Q: What does PBEsol give for Sc2TiB6 [R-3m]?
A: The ρ is 4.007 g/cc, the average nearest-neighbor distance ⟨dNN⟩ is 1.994 Å, the lattice parameter a is 5.352 Å, the lattice constant c is 10.16 Å, the mean bond length at the Ti site for 12-fold coordination is 2.455 Å and the mean bond length at the Sc site for 12-fold coordination is 2.461 Å.

Q: What does PBEsol give for NbC (niobium(IV) carbide) [P6_3/mmc, no. 194]?
A: The ρ is 7.941 g/cc, the average nearest-neighbor distance ⟨dNN⟩ is 2.223 Å, the lattice parameter a is 3.093 Å, the lattice constant c is 5.296 Å and the mean C-site bond distance (CN = 6) is 2.223 Å.
As measured, NbC (cubic, Fm-3m) has a density of 7.82 g/cm³ (298 K).

Q: What does PBEsol give for TaW2Cu [F-43m, no. 216]?
A: The ρ is 16.64 g/cc, the average nearest-neighbor distance ⟨dNN⟩ is 2.707 Å, the lattice parameter a is 6.252 Å and the mean Cu-site bond distance (CN = 8) is 2.707 Å.

Task: estimate the PBEsol result for AlVC2 [R-3m, no. 166].
Answer: ρ 4.676 g/cc, average nearest-neighbor distance ⟨dNN⟩ 2.073 Å, lattice parameter a 2.931 Å, lattice constant c 14.60 Å and mean V-site bond distance (CN = 6) 2.061 Å

Q: What does PBEsol give for GaP (gallium(III) phosphide)?
A: The ρ is 4.167 g/cc, the average nearest-neighbor distance ⟨dNN⟩ is 2.353 Å, the lattice parameter a is 5.435 Å and the mean Ga-site bond distance (CN = 4) is 2.353 Å.
In experiments on it, the density is 4.14 g/cm³ (zincblende, 300 K) and a = 5.45 Å (zincblende, 300 K).

Q: What does PBEsol give for LiAsF6 [R-3]?
A: The ρ is 3.400 g/cc, the average nearest-neighbor distance ⟨dNN⟩ is 1.793 Å, the lattice constant c is 13.14 Å and the mean As-site bond distance (CN = 6) is 1.759 Å.
Experiment gives it a = 5.016, c = 13.028 Å (powder XRD).

Q: What does PBEsol give for LiAuGe [P63/mmc]?
A: The ρ is 9.407 g/cc, the average nearest-neighbor distance ⟨dNN⟩ is 2.663 Å, the lattice parameter a is 4.412 Å, the lattice constant c is 5.792 Å and the mean Au-site bond distance (CN = 7) is 2.756 Å.

Task: estimate the PBEsol result for ordered BeSe0.5S0.5 [P-4m2, no. 115] (4/4 superlattice).
Answer: ρ 3.453 g/cc, average nearest-neighbor distance ⟨dNN⟩ 2.155 Å, lattice parameter a 3.530 Å, lattice constant c 19.92 Å, mean bond length at the Se site for 4-fold coordination 2.200 Å and mean bond length at the S site for 4-fold coordination 2.122 Å

Task: estimate the PBEsol result for ZnCdC2O6 [R-3, no. 148].
Answer: ρ 4.773 g/cc, average nearest-neighbor distance ⟨dNN⟩ 1.475 Å, lattice parameter a 4.804 Å, lattice constant c 15.55 Å, mean bond length at the Cd site for 6-fold coordination 2.304 Å and mean bond length at the Zn site for 6-fold coordination 2.097 Å

Q: What does PBEsol give for Sb2GaP2As [I-4m2, no. 119]?
A: The ρ is 4.877 g/cc, the average nearest-neighbor distance ⟨dNN⟩ is 2.519 Å, the lattice parameter a is 3.850 Å, the lattice constant c is 20.68 Å and the mean Sb-site bond distance (CN = 4) is 2.712 Å.

Task: estimate the PBEsol result for fluorite-type lutetium dihydride.
Answer: ρ 9.613 g/cc, average nearest-neighbor distance ⟨dNN⟩ 2.149 Å, lattice parameter a 4.964 Å and mean Lu-site bond distance (CN = 8) 2.149 Å
Measurements on it find a density of 9.22 g/cm³ (fluorite) and a = 5.033 Å (fluorite type).

Q: What does PBEsol give for NiAs-type palladium antimonide?
A: The ρ is 9.398 g/cc, the average nearest-neighbor distance ⟨dNN⟩ is 2.740 Å, the lattice parameter a is 4.087 Å, the lattice constant c is 5.573 Å and the mean Sb-site bond distance (CN = 6) is 2.740 Å.
When PdSb (P63/mmc) is measured, the density is 9.41 g/cm³ (sudburyite, calculated from X-ray cell) and a = 4.078, c = 5.592 Å (B8_1 (NiAs type)).